{"formula": "Al₃GaY₂N₆", "sg": "Cm, No. 8", "xc": "DFT (PBEsol)", "mass density [g cm⁻³]": 4.495, "average distance from each atom to its closest neighbor [Å]": 1.953, "lattice parameter along the a axis [Å]": 11.88, "b [Å]": 3.330, "c [Å]": 7.854, "conventional unit cell angle β [°]": 101.1}
{"formula": "α-cristobalite SiO₂", "experiment": "SiO2 (phase not stated): band gap 9.0 eV (indirect)", "xc": "DFT (PBEsol)", "calculated E_gap [eV]": 5.5}
{"formula": "VBiO₄", "sg": "Cmmm, No. 65", "experiment": "VBiO4 (Pbcn): volume 13.51 Å³/atom (diffraction)", "xc": "DFT (PBEsol)", "atomic volume [A^3/atom]": 13}
{"formula": "GeSi2O6", "sg": "C2", "case": "+1.2% uniaxial strain along [100]", "xc": "DFT-LDA", "calculated lowest direct band-gap energy E_dir [eV]": 4.590}
{"formula": "ZrHfO₄", "sg": "Pc, No. 7", "xc": "DFT (PBE)", "remark": "doubtful", "conduction-band effective mass [m_e]": 2.01}
{"formula": "VYO₃", "sg": "Pm-3m, No. 221", "xc": "PET-OMat-S (machine-learned potential)", "min. optical phonon freq. at Γ (imag. as negative) [cm⁻¹]": -174.0}
{"formula": "Ba3Sn2", "sg": "P43212", "xc": "HSE06 hybrid DFT", "calculated lowest direct band-gap energy E_dir [eV]": 1.028}
{"formula": "Ge₃N₄", "sg": "P31c, No. 159", "case": "(0001) plane strained biaxially by -2.4%", "xc": "HSE06@PBE", "calculated E_gap [eV]": 4.2}
{"formula": "Ti₂La₂O₇", "sg": "Cmc2₁, No. 36", "case": "(001) plane strained biaxially by -0.75%", "experiment": "unstrained Ti2La2O7 (P21): density 5.6 g/cm³", "xc": "DFT (PBE)", "lattice parameter along the a axis [Å]": 3.873, "b [Å]": 25.64, "c [Å]": 5.733, "mass density [g cm⁻³]": 5.663, "average distance from each atom to its closest neighbor [Å]": 1.975, "shortest bond length from La to its first coordination sphere [Å]": 2.400}
{"formula": "cuprite Cu₂O", "case": "[001]–[110] shear strain: +2.25%", "xc": "DFT (PBE)", "average distance from each atom to its closest neighbor [Å]": 1.865, "shortest bond length from Cu to its first coordination sphere [Å]": 1.864, "longest Cu bond length in the first coordination shell [Å]": 1.868}
{"formula": "CrMoCN", "sg": "R3m", "xc": "revPBE", "remark": "doubtful: it includes the strain energy of another functional's geometry", "heat of formation [eV/atom]": -0.1}
{"formula": "CaBi2SnO6", "sg": "R-3", "case": "-0.75% biaxial strain in the (0001) plane", "xc": "AM05", "atomic volume [A^3/atom]": 15}
{"formula": "ferroelectric LiNbO3", "sg": "R3c", "experiment": "formation enthalpy -1338 kJ/mol", "xc": "RPBE", "heat of formation [eV/atom]": -2.4}
{"formula": "V₂B₃", "sg": "Cmcm, No. 63", "case": "[001]–[010] shear strain: +4.5%", "xc": "DFT (PBEsol)", "density of states N(E) averaged over approximately EF ± 0.2 eV [states/eV per atom]": 0.404}
{"formula": "NbTaCSi", "sg": "P4/mmm", "xc": "MACE-MPA-0 (machine-learned potential)", "C44 [GPa]": 67.23, "polycrystalline Poisson's ratio ν (Hill average)": 0.292, "speed of sound (longitudinal, polycrystalline) [km/s]": 6.111, "transverse acoustic velocity vT in polycrystalline form [km/s]": 3.314, "elastic Debye temperature θD [K]": 458.1}
{"formula": "Co₃IrSi₄", "sg": "R3, No. 146", "case": "(0001) plane strained biaxially by -2%", "xc": "GFN1-xTB (tight binding)", "min. optical phonon freq. at Γ (imag. as negative) [cm⁻¹]": 122.9}
{"formula": "ZnMg", "sg": "P-6m2, No. 187", "case": "(0001) plane strained biaxially by +1.5%", "xc": "DFT-LDA", "out-of-plane strain normal to (0001) [%]": -0.698}
{"formula": "V₂Ti₃C₂N₃", "sg": "R3m, No. 160", "xc": "PET-OMat-S (machine-learned potential)", "atomic volume [A^3/atom]": 9}
{"formula": "AlGaAsSb", "sg": "R3m, No. 160", "xc": "PET-OMAD-S (machine-learned potential)", "heat of formation [eV/atom]": -0.2}
{"formula": "AlBP₂", "sg": "R3m, No. 160", "xc": "DFT-LDA", "GH [GPa]": 73.86, "aggregate Young's modulus Y (VRH) [GPa]": 181.6, "C11 [GPa]": 203.7, "C12 [GPa]": 50.04, "C13 [GPa]": 54.98}
{"formula": "α2-AlTi₃", "case": "(0001) plane strained biaxially by -2.25%", "xc": "r2SCAN meta-GGA", "elastic strain energy [meV per atom]": 14.84, "mean in-plane stress σ∥ (positive = tensile) [GPa]": -6.255}
{"formula": "SnGe₂O₆", "sg": "C2, No. 5", "case": "(010) plane strained biaxially by +1%", "xc": "TPSS", "remark": "doubtful", "harmonic mean of the directional hole effective masses [m_e]": 5.679}
{"formula": "tetragonal TiPbO₃", "xc": "DFT-LDA", "min. optical phonon freq. at Γ (imag. as negative) [cm⁻¹]": 78.74}
{"formula": "Au₃Sb₄Sn₂", "sg": "P-3m1, No. 164", "xc": "DFT (PBEsol)", "bulk modulus K [GPa]": 79}